| Compound | Space group | System | Method | Remark | Result | measured |
|---|---|---|---|---|---|---|
| intermetallic Cu₃AuAg₈ | C2/m | - | LDA (VWN) | doubtful: it includes the strain energy of another functional's geometry | enthalpy of mixing ΔH_mix from the Immm end members AuAg₂ and CuAg₂ 20.57 meV atom⁻¹ | - |
| In3GaP4 | P-43m | - | GGA-PBEsol | - | lowest optical phonon frequency at Γ (imaginary shown as negative) 65.12 1/cm; κl,avg (300 K) 44.92 W/(m·K); orientation-averaged phonon thermal conductivity at room temperature for isotopically pure material 45.67 W/(m·K) | - |
| TaIrPtZn | I-4m2 | - | HSEsol | - | average volume per atom 15 Å3/atom | - |
| BaAl₂SiSn | P3m1 | - | LDA | - | average volume per atom 26 Å3/atom | - |
| Ti2MoCu | Fm-3m | - | EAM (force field) | without LO-TO splitting | highest phonon wavenumber at q = 0 (without LO–TO splitting) 240 1/cm | - |
| Mg₄SSeTe₂ | P3m1 | - | r²SCAN | - | calculated direct gap Eg,dir 2.361 eV | - |
| RbLiZnF₆ (rubidium lithium zinc fluoride) | P312 | uniaxial strain ∥ [0001]: +1.5%, transverse dimensions constant | HSE | without LO-TO splitting | highest phonon wavenumber at q = 0 (without LO–TO splitting) 470 1/cm | - |
| Ba2Al3Si | P-6m2 | - | GGA-PBEsol | - | resistivity ρ at 300 K 99 μΩ·cm | - |
| ordered In₁.₅Al₀.₅O₃ | R3̄ | - | r²SCAN | - | electron effective mass m* 0.24 m₀ | - |
| TaSnPtS₆ (tantalum tin platinum sulfide) | Cm | - | r²SCAN+rVV10 | - | ΔEf -0.7 eV per atom | - |
| Ga₇P₄As₃ | R3m | - | GGA-PBEsol | - | electron effective mass m* 0.08 m₀ | - |
| Ca₄PdPtAu₂P₄ | Imm2 | - | HSEsol | - | calculated E_gap 0.0 eV | - |
| intermetallic NiSn | P6₃/mmc | uniaxially strained by +1.5% along [0001] | WC | - | average volume per atom 17 Å3/atom | unstrained NiSn (P63/mmc): volume 18.18 Å³/atom (diffraction) |
| In2GaAlP4 | P3m1 | at 8 GPa | PET-MAD-S 1.6 (machine-learned potential) | without LO-TO splitting | highest phonon wavenumber at q = 0 (without LO–TO splitting) 488 1/cm | - |
| ordered Sn₀.₂₅Ge₀.₇₅ | R3̄m | uniaxially strained by +1% along [112̄0] | r²SCAN | without LO-TO splitting | highest phonon wavenumber at q = 0 (without LO–TO splitting) 280 1/cm | - |
| Cu₂MgSnSSe₃ | Cm | - | MACE-MPA-0 (machine-learned potential) | - | compression modulus 54 GPa | - |
| intermetallic W₂IrRu | I4/mmm | - | HSE | - | average volume per atom 15 Å3/atom | - |
| Cu₅Ge (copper germanide) | R32 | - | SevenNet-0 (machine-learned potential) | without LO-TO splitting | highest phonon wavenumber at q = 0 (without LO–TO splitting) 223 1/cm | - |
| TbFe₂B₂ (terbium iron boride) | I4/mmm | - | PBEsol+DMFT | - | maximum long-time d-shell magnetic moment in the paramagnetic phase 0.440 μ_B; largest instantaneous d-shell magnetic moment 1.751 μ_B; quasiparticle mass renormalization 1.548 | - |
| 3R-TaS₂ | R3m | biaxially strained by +2% in the (0001) plane | rev-vdW-DF2 | - | lowest optical phonon frequency at Γ (imaginary shown as negative) 216.1 1/cm | - |
| GdGa₃O₆ (gadolinium gallium oxide) | R3 | uniaxially strained by -2.4% along [0001] | GGA-PBEsol | - | lowest optical phonon frequency at Γ (imaginary shown as negative) 123.3 1/cm | - |
| K₂FeGeTe₄ | I4̄2m | uniaxially strained by -1% along [001] | WC | - | largest local magnetic moment (spin contribution) 3.139 μ_B | - |
| HfPdCoSi2 | I-4m2 | - | HSE | - | electronic density of states near the Fermi level (within about 0.2 eV) 0.432 states/eV per atom | - |
| TaRuAs (tantalum ruthenium arsenide) | F4̄3m | - | GGA-PBEsol | doubtful | static k value 31 | - |